formula & space group & case & theory & remark & result & measured \\
\hline
Ba$_{3}$AlAs$_{3}$ & Cmce & (001) biaxial strain, ε = +1.5% & DFT (PBEsol) & - & volume 32.4 Å³/atom & unstrained Ba3AlAs3 (Cmce): volume = 32.33 Å³/atom (200 K, diffraction) \\
hafnium titanate & P-4m2 & - & PBEsol+U & - & theoretical E$_{gap}$ 2.71 eV & HfTiO4 (orthorhombic, Pbcn): optical gap = 3.42 eV (film, annealed, indirect allowed transition, XPS Hf:Ti 0.38:0.62, optical absorption) \\
anatase-type zirconia & I4$_{1}$/amd & - & SCAN & - & theoretical E$_{gap}$ 4.47 eV & ZrO2 (phase not stated): band gap = 5.6 eV (nominal reported gap) \\
InGa3O6 & Cm & +4.5% biaxial strain in the (001) plane & DFT (PBE) & doubtful & hole effective mass m$_{h}$* harmonically averaged over directions 1.589 m_0 & - \\